Computed values

Within DFT-LDA, the (110) face of cubic boron arsenide (F-43m) (8.4 Å thick layer) is found to have a theoretical minimum direct band gap of 1.183 eV. Experiment gives bulk BAs (F-43m) a smallest direct gap of 4.12 eV (298 K, ellipsometry).
Within r²SCAN, neutral antisite Al on the P sublattice in zinc-blende aluminum phosphide (32-atom simulation cell, P-rich chemical potentials) (remark: doubtful: it includes the strain energy of another functional's geometry) is found to have an E_form of 6.34 eV.
Cu substituting for Ni (site 2 of 2) in Ru3IrNi2Al6 intermetallic (P4mm) (1 of 4 replaced) was studied in GGA-PBE (remark: doubtful: it includes the strain energy of another functional's geometry), where its ΔE_sub equals 0.72 eV.
AlSe (C2/m) was studied in r²SCAN+D3(BJ), where its lattice constant a equals 10.13 Å, its unit-cell edge length b equals 3.752 Å, its lattice parameter c equals 5.731 Å, its density equals 3.358 g/cm^3, its average distance from each atom to its closest neighbor equals 2.449 Å and its conventional-cell β equals 105.8 degrees.
Within GGA-PBEsol, Ru substituting for Co (next to 4 Co, 4 Mo and 4 Rh) in TiMoRh3Co3 (P4mm) (1 in 12) is found to have a lattice constant a of 3.698 Å, a lattice parameter c of 7.356 Å, an avg. dopant–NN distance (12 neighbors) of 2.606 Å and an atomic volume change ΔΩ/Ω_0 of 0.952 %.
A sheet of InGa2Sb3Te9 was studied in GGA-PBEsol (remark: doubtful), where its WF equals 4.99 eV.
Within PET-OMat-S (machine-learned potential), the (11-20) surface of InGaAs2 (P3m1) (8.3 Å film) is found to have a surface energy γ of 0.39 J m⁻².
Within GGA-PBEsol, 4H-germanium (P63/mmc) is found to have a lattice constant a of 4.016 Å and a lattice parameter c of 13.16 Å. In the lab, Ge (P63/mmc) shows a = 3.99, c = 13.107 Å (4-layer polytype, powder X-ray diffraction refinement).
Within GGA-PBE, Si substituting for Sb in a sheet of GeBiSbTe4 (1 of 4 replaced) is found to have a theoretical largest E_g near the Fermi energy of 0.594 eV and a theoretical energy of the lowest unoccupied state relative to the highest occupied state of 0.000 eV.
BST50 (Fm-3m) was studied in PBEsol+U, where its theoretical band gap equals 2.12 eV. Experimentally, Ba0.5Sr0.5TiO3 (alloy, Pm-3m) has an optical gap of 3.2 eV (film, spin-coated at 8000 rpm on Si, annealed at 850 C, Tauc plot from reflectance).
The (100) face of GaAl4As5 (gallium aluminum arsenide) (Imm2) (4.1 Å thick layer) was studied in HSE06@PBE (remark: doubtful: the k-points may have missed a band edge, or a crossing of bands), where its theoretical band gap equals 2.55 eV.
Within GGA-PBE, the (001) face of rutile titanium dioxide (8.8 Å thick layer) (remark: doubtful: it includes the strain energy of another functional's geometry) is found to have a surface energy γ of 1.03 J m⁻². In experiments on TiO2 (rutile, P42/mnm), the mean surface energy is 2.2 J/m² (surface enthalpy).
The (001) face of tetragonal lithium indium oxide (9.5 Å thick layer) was studied in PBE+D3(BJ), where its electron affinity (EA) equals 4.17 eV.
rock-salt calcium selenide (Fm-3m) was studied in GGA-PBEsol, where its mean atomic volume equals 25.2 Å³/atom.
Within PBE+D4, the (0001) face of GaAlO3 (gallium aluminum oxide) (R-3) (4.5 Å thick layer) is found to have an electron affinity (EA) of 3.28 eV.
Within PBE+D3, a sheet of 4H-SnS2 (P63mc) (1 layer) (remark: doubtful: it includes the strain energy of another functional's geometry) is found to have an enthalpy of formation of -0.43 eV/atom.
As substituting for S (next to 3 V) in WVS4 (tungsten vanadium sulfide) (P-6m2) (1 of 16 replaced) was studied in PBE+D3(BJ), where its lattice constant a equals 3.151 Å, its lattice parameter c equals 11.85 Å, its avg. dopant–NN distance (3 neighbors) equals 2.503 Å and its atomic volume change ΔΩ/Ω_0 equals 0.164 %.
Within GGA-PBEsol, the (110) face of VTaC2 (vanadium tantalum carbide) (P4/mmm) (8.7 Å thick layer) is found to have a WF of 3.93 eV.
Cs2LiCoF6 (R-3m) was studied in PBE+U, where its net spin moment equals 0.40 μB per atom.
The (110) surface of rock-salt SrTe (Fm-3m) (9.4 Å film) was studied in GGA-PBEsol, where its electron affinity (EA) equals 2.65 eV. As measured, SrTe (Fm-3m) has an electron affinity of 2.4 eV (temperature dependence of conductivity and thermionic emission).
Within PET-OMat-S (machine-learned potential), a neutral C vacancy in Mo3CrC2N2 (P-6m2) (relative to the pure elements, supercell of 32 atoms) is found to have an E_form of 1.48 eV.
Within r²SCAN, the (010) face of Cd3S2Se (Imm2) (18.8 Å thick layer) is found to have an electron affinity (EA) of 4.49 eV.
CdZnNb2O7 (cadmium zinc niobium oxide) (C2) was studied in GGA-PBE, where its Voigt–Reuss–Hill shear modulus equals 19.50 GPa, its Young's modulus E in the Hill approximation equals 53.96 GPa, its ω_max(Γ) of the simulation cell equals 848.4 cm-1, its Hill-averaged Poisson ratio equals 0.384, its longitudinal sound speed in the polycrystalline material equals 4.639 km/s and its polycrystalline shear wave velocity equals 2.013 km/s.
The (010) face of Co2AsSb (Cm) (11.0 Å thick layer) was studied in DFT-LDA, where its near-Fermi-level density of states (DOS, window half-width ≈ 0.2 eV) equals 0.755 states/eV per atom.
Within r²SCAN, barium zirconate (I4/mcm) is found to have a lattice constant a of 5.947 Å, a lattice parameter c of 8.415 Å, a density of 6.172 g/cm^3, an average distance from each atom to its closest neighbor of 2.267 Å and a Ba–neighbour distance averaged over the 12 closest atoms of 2.974 Å. In experiments on BaZrO3 (cubic, Pm-3m), the density is 6.26 g/cm³ (theoretical density).
Pb2SSe (R-3m) was studied in SevenNet-l3i5 (machine-learned potential), where its mean atomic volume equals 28.6 Å³/atom.
The (001) face of B20 rhodium germanide (9.7 Å thick layer) was studied in r²SCAN, where its near-Fermi-level density of states (DOS, window half-width ≈ 0.2 eV) equals 0.509 states/eV per atom.
Ta substituting for W in MoWSe3Te (P3m1) (1 of 4 replaced) was studied in r²SCAN+D3(BJ), where its lattice constant a equals 3.383 Å, its lattice parameter c equals 13.19 Å, its avg. dopant–NN distance (6 neighbors) equals 2.648 Å and its atomic volume change ΔΩ/Ω_0 equals 0.682 %.
The (010) face of Pt2GeSi (Pmc21) (18.1 Å thick layer) was studied in AM05 (remark: doubtful: it includes the strain energy of another functional's geometry), where its surface energy γ equals 1.89 J m⁻².
Within PBE+D4, a 2D form of In2TeSe (R3m) (2 layers thick) is found to have a cleavage energy of 0.32 J m⁻².
The (010) surface of HfTaCrN3 (Imm2) (6.5 Å film) was studied in GGA-PBEsol, where its average distance from each atom to its closest neighbor equals 2.092 Å, its film thickness t from the outermost nuclear positions equals 4.595 Å and its shortest interatomic distance equals 2.017 Å.
Within HSE06@PBE, the (010) face of Li2TaNbO6 (lithium tantalum niobium oxide) (Amm2) (9.8 Å thick layer) is found to have an electron affinity (EA) of 3.67 eV.